PET-OMAD-S (machine-learned potential) run on tetragonal Mg-Hg compound MgHg8 (I4/mmm) (remark: doubtful: it relaxed to a cell whose proportions differ from the given one's by over 8%) finished: average volume per atom = 22.3 Å^3/atom
PBEsol run on tetragonal Sr2TaO4 (strontium tantalum oxide) (I4/mmm), +1.5% uniaxial strain along [100] finished: average volume per atom = 14.6 Å^3/atom
LDA run on tetragonal CoPdSi2 (cobalt palladium silicide) (P4mm) finished: average volume per atom = 12.2 Å^3/atom
HSE06+D3(BJ) run on trigonal Ga7AlSe8 (gallium aluminum selenide) (P3m1) finished: average volume per atom = 23.6 Å^3/atom
PBEsol run on trigonal Mg4Ta2O9 (magnesium tantalum oxide) (P3) finished: average volume per atom = 11.0 Å^3/atom; vs experiment: Mg4Ta2O9 (P-3c1): volume 10.82 Å³/atom (diffraction)
r2SCAN-L run on Cr5B3 (I4/mcm) finished: average volume per atom = 9.0 Å^3/atom; vs experiment: volume 9.18 Å³/atom (diffraction)
PET-OMAD-S (machine-learned potential) run on Nb3ZnIn2 (P4/mmm), at 3 GPa finished: average volume per atom = 17.4 Å^3/atom
MS-PBEl run on rhombohedral Ta2WB6 (tantalum tungsten boride) (R-3m), +1% uniaxial strain along [11-20] finished: average volume per atom = 9.1 Å^3/atom